First-principles data

Pt3Cd3Ga2 (Pm)
functional: PET-OMat-S (machine-learned potential)
formation enthalpy: -0.29 eV atom⁻¹

tetragonal ordered Sc0.75Ga0.25N (No. 123)
functional: PBE
calculated bandgap: 0.23 eV

monoclinic HCrO2 (No. 6), +1.2% uniaxial strain along [001]
functional: PBEsol
cell parameter a: 4.786 angstrom
unit-cell edge length b: 2.975 angstrom
c: 5.001 angstrom
ρ: 4.234 g/cm³
⟨d_NN⟩: 1.381 angstrom
shortest Cr–X distance (X in the first shell): 1.968 angstrom
experiment: unstrained HCrO2 (bracewellite, Pnma): density 4.286 g/cm³ (X-ray density)

orthorhombic ordered Ga0.5Al0.5N (No. 26)
functional: r2SCAN
one-third of the trace of the high-frequency dielectric tensor: 4.760
static refractive index n(0) averaged over directions: 2.182
experiment: Ga0.5Al0.5N (alloy, P63mc): electronic permittivity 4.4 (film, in the basal plane, infrared ellipsometry)